DFT results

- W2Ru6SiGe3 (No. 107): PET-OMat-S (machine-learned potential) volume 14 Å³ per atom
- GeScBiTe4 (I-4m2): vdW-DF3-opt1 volume 31 Å³ per atom
- Ti2RuFe2IrGa2 (No. 115): MACE-MPA-0 (machine-learned potential) volume 14 Å³ per atom
- FeCr2S4 (iron thiochromite) (No. 12): MACE-MPA-0 (machine-learned potential) volume 15 Å³ per atom [lab value: FeCr2S4 (Fd-3m): volume 17.83 Å³/atom (diffraction)]
- Ca5In (No. 2): hybrid DFT (HSE06) volume 38 Å³ per atom
- ordered Ta1.5Nb0.5Mo (No. 123): DFT (PBEsol) volume 17 Å³ per atom
- Rh2In2Sn (No. 127): MACE-MPA-0 (machine-learned potential) volume 19 Å³ per atom
- half-Heusler TiIrAs: SevenNet-l3i5+D3(BJ) (machine-learned potential) volume 17 Å³ per atom
- LuAu3 (No. 59): DFT (PBEsol) volume 18 Å³ per atom
- Ir4Rh (I4/m): DFT (PBEsol) volume 14 Å³ per atom
- Nb3W4 (No. 166): DFT (PBEsol) volume 16 Å³ per atom
- Mo4W5Ir3Pt3Al9 (No. 1): DFT (r2SCAN) volume 15 Å³ per atom
- Pt8PdAl2 (No. 12): DFT (PBEsol) volume 15 Å³ per atom
- KMnF4 (potassium tetrafluoromanganate(III)) (No. 14): DFT (r2SCAN) volume 14 Å³ per atom [lab value: volume 14.23 Å³/atom (diffraction)]
- Ca2AuGa (No. 38): SevenNet-l3i5 (machine-learned potential) (remark: doubtful: it relaxed to a cell whose proportions differ from the given one's by over 8%) volume 27 Å³ per atom
- Hf4ZrSc3Al12 (P1): DFT (PBEsol) volume 18 Å³ per atom